Within vdW-DF-C09, RuCo2PtRh2Al6 [Pmm2] (remark: doubtful: it includes the strain energy of another functional's geometry) is found to have a formation energy of -0.85 eV/atom. Within r2SCAN, Hf6GeAs2 [P-62m, #189] (ordering with P-62m symmetry, 50% of pairs unlike) is found to have a DOS near EF (about ±0.4 eV) of 0.373 states/eV per atom. GaAl5P5As [P3m1] was studied in GFN1-xTB (tight binding), where its volume per atom equals 21.6 Å3/atom. V3Si4Ge2 [C2, #5] was studied in HSE06, where its theoretical bandgap equals 0.00 eV. InPd2Li [Fm-3m, #225] was studied in rMS-RPBEl, where its theoretical bandgap equals 0.00 eV. Within MACE-MPA-0 (machine-learned potential), SiP2O7 [P6_3/m, #176] (+2% (0001) biaxial strain, out-of-plane dimension fixed) is found to have an energy relative to the unstrained structure of 5.025 meV per atom and an average in-plane normal stress (+ tensile, − compressive) of 3.352 GPa. AuCs5As2 [R-3m, #166] was studied in HSE06, where its volume per atom equals 40.9 Å3/atom. Se [R-3m, #166] (external pressure of 1.5 GPa) was studied in rev-vdW-DF2 (remark: doubtful: the result may have an error that comes from the set-up or the analysis), where its power reflection coefficient at 589 nm equals 54.11 %, its refractive index at 589 nm equals 2.652 and its Im(ñ) at 589 nm equals 3.127. Experimentally, Se (amorphous, glassy) at ambient pressure has a refractive index of 2.94 (at 400 nm). Within PBEsol, ZnRbCO3F [P-6m2, #187] is found to have a formation energy of -1.68 eV/atom. cubic CaSiO3 perovskite (external pressure of 6 GPa) was studied in AM05, where its volume per atom equals 9.0 Å3/atom. As measured, CaSiO3 (P-1) at ambient pressure has a volume of 12.18 Å³/atom (diffraction). Within PET-OMAD-S (machine-learned potential), HgCd4Se2Te3 [R3m, #160] is found to have an elastic constant C44 of 11.29 GPa, a Poisson's ratio (Hill) of 0.360, a longitudinal acoustic velocity (polycrystalline average) of 3.159 km s⁻¹, a shear sound speed (polycrystalline) of 1.477 km s⁻¹ and a Debye temperature derived from elastic moduli of 156.3 K. VFeSc2O6 [R3, #146] was studied in vdW-DF-C09, where its magnetic moment equals 0.55 μ_B/atom. C12H4N2Se2 [P-1, #2] was studied in rVV10, where its formation energy equals 0.22 eV/atom. Within M06-SX, MgZn3SeTe3 [P3m1] is found to have a me* of 0.16 m0. Within HSE06, Al4Ni2PtCo [I4mm, #107] is found to have a frequency of the lowest Γ-point optical mode (negative values denote imaginary frequencies) of 116.6 cm⁻¹. C2H6Zn [P2_1/c, #14] was studied in revM06, where its theoretical Eg (direct) equals 7.160 eV. Co2Mn2Y [I4/mmm, #139] was studied in r2SCAN (remark: doubtful), where its DOS near EF (about ±0.4 eV) equals 0.586 states/eV per atom and its maximum local spin moment equals 3.436 μB. Within PBEsol, InScY6N8 [P2/m, #10] (biaxial ε∥ = -1%, (100) plane) is found to have a theoretical bandgap of 0.37 eV. Hf2MoCo6Al3 [P4/mmm] (+1.2% biaxial strain in the (001) plane) was studied in PBEsol, where its volume per atom equals 13.1 Å3/atom. GeS2 [P4_2/nmc, #137] (uniaxial ε_[001] = +3%, ε⊥ = 0) was studied in HSE06+D3, where its ⟨dNN⟩ equals 2.230 Å, its shortest S nearest-neighbour distance equals 2.230 Å and its largest S–ligand distance in the first coordination shell equals 2.230 Å. BeNa2GeAs2 [P3m1, #156] was studied in r²SCAN0, where its strong optical absorption onset E_onset at 10 μm⁻¹ equals 3.001 eV, its power reflection coefficient at 589 nm equals 25.33 %, its refractive index at 589 nm equals 3.026, its Im(ñ) at 589 nm equals 0.000, its refractive index at 193 nm equals 2.768 and its Im(ñ) at 193 nm equals 2.126. CoMnTi6 [I4/mmm, #139] (external pressure of 6 GPa) was studied in LDA, where its DOS near EF (about ±0.2 eV) equals 1.201 states/eV per atom. FeMg2H6 [Fm-3m, #225] was studied in r2SCAN (remark: without LO-TO splitting), where its highest-frequency Γ mode without LO–TO splitting equals 1984 cm⁻¹. As measured, it has a highest zone-centre phonon of 1873 cm⁻¹ (Raman and inelastic neutron scattering). Within PBEsol, CoOF [P4_12_12, #92] (remark: not the ground state) is found to have a DOS near EF (about ±0.4 eV) of 0.732 states/eV per atom, a spin polarization near the Fermi level of -31.43 % and a maximum local spin moment of 1.561 μB.